Computed values

| crystal | space group | case | theory | remark | result | experiment |
|---|---|---|---|---|---|---|
| BaPbNCl | Pmm2 | - | WC | - | density of states within about 0.2 eV of the Fermi level 0.278 states/eV per atom; mean Fermi velocity 3.769 10⁵ m/s | - |
| lanthanum silver oxide LaAg$_2$O$_4$ | I4$_1$/a | (001) biaxial strain, ε = +0.75% | r2SCAN | - | volume 13.9 Å³/atom | - |
| intermetallic FePd$_2$PtNi$_4$ | Pmmm | constrained to the FeCo$_2$PtNi$_4$ lattice | r2SCAN | - | longitudinal speed of sound in a polycrystal 6.094 km/s; transverse speed of sound in a polycrystal 3.012 km/s; elastic Debye temperature 446.5 K | - |
| Ga$_6$AlP$_6$As | R3m | - | r2SCAN | - | mean electron effective mass 0.34 m_e | - |
| GaAlPAs | Pmm2 | (001) biaxial strain, ε = -1% | LDA | - | volume 21.1 Å³/atom | - |
| Al$_7$PAs$_2$Sb$_4$ | R3m | pressurized to 6 GPa | r²SCAN0 | - | computed band gap 1.86 eV | - |
| tin telluride SnTe$_2$ | Pa$\bar{3}$ | (111) biaxial strain, ε = +3% | r2SCAN | - | volume 37.0 Å³/atom | - |
| C$_6$H$_4$BrNO | P2$_1$ | pressurized to 3 GPa | r²SCAN+D3(BJ) | without LO-TO splitting | highest zone-center phonon frequency 3258 cm-1 | - |
| intermetallic Ir$_2$Ni | Cmmm | - | PBEsol | - | net magnetic moment 0.21 μB/atom | - |
| K2RuCl6 (potassium ruthenium chloride) | P-3m1 | - | HSE12s | - | largest spin moment on one atom 1.697 μB | - |
| intermetallic Ni$_2$AgIr$_4$ | Imm2 | - | PET-OMat-S (machine-learned potential) | - | shear modulus (Hill average) 103.0 GPa; Young's modulus (Hill average) 267.2 GPa; Poisson's ratio (Hill average) 0.298; longitudinal speed of sound in a polycrystal 4.607 km/s; transverse speed of sound in a polycrystal 2.472 km/s; elastic Debye temperature 341.0 K | - |
| lead hafnium oxide PbHfO$_3$ | P4mm | - | HSE06@PBE | - | computed band gap 3.27 eV | PbHfO3 (perovskite, Pbam): band gap 3.4 eV (optical measurement) |